DFT results

## BaBeS2 in C2/c
r²SCAN+rVV10 results
E_form: -1.80 eV per atom

## PbSi2O6 in C2/c
r²SCAN+rVV10 results
E_form: -2.31 eV per atom

## TlVO3 in Pbcm
DFT-r2SCAN results
E_form: -2.10 eV per atom

## Rb2KLaF6 in P2_1/c
DFT-r2SCAN results
E_form: -3.52 eV per atom

## Ag2WS4 in I-42m
r²SCAN+rVV10 results
E_form: -0.35 eV per atom

## K4Tl16U5O25 in Cm
DFT-PBEsol results
E_form: -1.79 eV per atom

## ordered In0.5Al0.5I2 in I-4
r²SCAN+rVV10 results
E_form: -0.66 eV per atom

## CsThAu4 in R3m
DFT-r2SCAN results
E_form: -0.53 eV per atom

## ScBO3 in C2/c
DFT-r2SCAN results
E_form: -3.25 eV per atom

## LiHf4IrBi2 in I4/mcm, without spin polarization
DFT-r2SCAN results
E_form: -0.49 eV per atom

## Al2GeSe4 in P1
r²SCAN+rVV10 results
E_form: -0.69 eV per atom

## PrFeSi3 in I4mm, no spin
DFT-r2SCAN results
E_form: -0.45 eV per atom

## Cd2B3O6 in I-43m
DFT-r2SCAN results
E_form: -2.16 eV per atom

## D023 HfAl3 in I4/mmm
DFT-r2SCAN results
E_form: -0.44 eV per atom
experiment: formation enthalpy -148 kJ/mol (give or take 0.021, at 300 K, by direct drop calorimetry)

## Cs2PtF6 in Fm-3m
PBE0 results
E_form: -2.31 eV per atom

## BaZrO3 in R-3
r²SCAN+rVV10 results
E_form: -3.52 eV per atom
experiment: BaZrO3 (Pm-3m): formation enthalpy -423.2 kcal/mol (298 K)